Calculated properties

HSE06@PBE gives ZrGe$_2$S$_2$O$_4$ (P1, no. 1) a theoretical E$_g$ (direct) of 3.784 eV.

PBE gives MgSnCdO$_3$ (Pmm2, no. 25) a theoretical E$_g$ (direct) of 0.922 eV.

HSE06 predicts that a 2D form of GeSb$_2$Se$_4$ has a theoretical E$_g$ (direct) of 0.620 eV.

RPBE gives AlGaNa$_2$O$_4$ (C2/m, no. 12) a theoretical E$_g$ (direct) of 3.696 eV.

PBE+D3(BJ) gives ordered Ge$_{0.2}$Si$_{0.8}$C (Cm, no. 8) a theoretical E$_g$ (direct) of 2.004 eV.

HSE06@PBE predicts that wurtzite GaN (+1% [0001] uniaxial strain) has a theoretical E$_g$ (direct) of 3.110 eV. When unstrained GaN (P63mc) is measured, the band gap is 3.34 eV.

PBE predicts that Ga3P2As (Cc) (-1% biaxial strain in the (001) plane) has a theoretical E$_g$ (direct) of 1.089 eV.

HSE06@PBE predicts that Au$_2$O$_3$ (Fdd2, no. 43) has a theoretical E$_g$ (direct) of 2.778 eV.

PBE0@PBE predicts that AlAuSe$_2$ (Pmn2$_1$, no. 31) (-2.4% [100] uniaxial strain) (remark: doubtful: the step to a band edge, which was taken from another method's bands, may not hold here) has a theoretical E$_g$ (direct) of 1.545 eV.

PBE+D3(BJ) predicts that SiO$_2$ (Fd$\bar{3}$m, no. 227) has a theoretical E$_g$ (direct) of 5.406 eV. In experiments on SiO2 (P42/mnm), the optical gap is 8.75 eV (single crystal, 290 K, optical absorption threshold).

HSE06@PBE predicts that wurtzite MgS has a theoretical E$_g$ (direct) of 4.373 eV.

PBE predicts that TiO$_2$ (Fd$\bar{3}$m, no. 227) (+1.5% (001) biaxial strain) has a theoretical E$_g$ (direct) of 3.359 eV. When unstrained TiO2 (anatase, I41/amd) is measured, the smallest direct gap is 3.5 eV.

B3LYP gives ordered CdS$_{0.5}$Te$_{0.5}$ (P3m1, no. 156) a theoretical E$_g$ (direct) of 1.266 eV.

TPSS predicts that AlB$_3$P$_4$ (P$\bar{4}$3m, no. 215) has a theoretical E$_g$ (direct) of 1.072 eV.

BLYP predicts that ordered In$_{0.5}$Al$_{1.5}$O$_3$ (R3, no. 146) (fixed GaAl$_3$O$_6$ cell) has a theoretical E$_g$ (direct) of 4.029 eV.

PBEsol gives YAs$_3$O$_8$ (Cm, no. 8) a theoretical E$_g$ (direct) of 1.878 eV.

HSE06 predicts that GaIn$_3$TeSe$_3$ (P3m1, no. 156) (-2.4% (0001) biaxial strain) has a theoretical E$_g$ (direct) of 0.813 eV.

PBE0@PBE gives Ga3AlP4 (Amm2) (+1.5% biaxial strain in the (001) plane) a theoretical E$_g$ (direct) of 2.719 eV.

LDA gives CsRbBi2F8 (P2/m) (-0.5% biaxial strain in the (010) plane) a theoretical E$_g$ (direct) of 4.437 eV.

LAK predicts that a 2D form of Sb$_2$Se$_3$ (fixed Sb$_2$S$_3$ cell) has a theoretical E$_g$ (direct) of 1.209 eV.

HSE06 gives rock salt ScN a theoretical E$_g$ (direct) of 1.996 eV. In the lab, it shows a smallest direct gap of 2.1 eV (rock-salt).

HSEsol gives ZrHfCa$_2$O$_6$ (Fm$\bar{3}$m, no. 225) a theoretical E$_g$ (direct) of 5.009 eV.

HSE06+D3(BJ)-ATM gives InAl$_2$Sc$_3$Y$_2$N$_8$ (Pmm2, no. 25) ([100]–[010] shear strain: +3.6%) a theoretical E$_g$ (direct) of 1.674 eV.

GW (G0W0 from PBE) gives Ge$_4$SSe$_2$Te (Pm, no. 6) a theoretical E$_g$ (direct) of 0.944 eV.